Calculated properties

MoNbSe3Te in Pmn21 / r2SCAN+D3(BJ) / ΔE_f -0.72 eV/atom
Ti3PN in Cmcm, (110) surface, 9.1 Å thick film / DFT (LDA) / work function Φ 3.70 eV
Pt2Si in I4/mmm, Ag substituting for Pt, 1 in 16 / DFT (r2SCAN) / density of states N(E) averaged over approximately E_F ± 0.4 eV 0.260 states/eV per atom
AgPd3La2P4 in P-4m2 / v2-sregTM / density of states N(E) averaged over approximately E_F ± 0.4 eV 0.332 states/eV per atom
InAg2 in P-6m2 / r2SCAN+SOC (remark: doubtful) / density of states N(E) averaged over approximately E_F ± 0.4 eV 0.245 states/eV per atom
CdCu2GeS3Te in Cm, (010) surface, 15.8 Å thick film / WC / electron affinity (EA) 4.60 eV
WCrMg6N8 in Cm / DFT-PBEsol / calculated band gap E_g 1.47 eV
InGaAlAsSb2 in P1 / WC / calculated band gap E_g 0.18 eV
Cd3O2Cl2 in P21/c, (001) surface, 14.9 Å thick film / DFT-PBEsol / VBM depth below vacuum 6.40 eV
MnCrO4 in Cmcm / DFT (r2SCAN) (remark: not the ground state; doubtful) / lattice parameter b 8.202 Å / lattice parameter c 6.398 Å [measured: a = 5.588, b = 8.457, c = 6.521 Å (298 K, diffraction, on the paper's own axes)]
PtBa6S5 in C2/m, (010) surface, 13.4 Å thick film / rev-vdW-DF2 / electron affinity (EA) 2.36 eV
CrMnRuAs in F-43m, (110) surface, 8.3 Å film / DFT (r2SCAN) / calculated band gap E_g 0.00 eV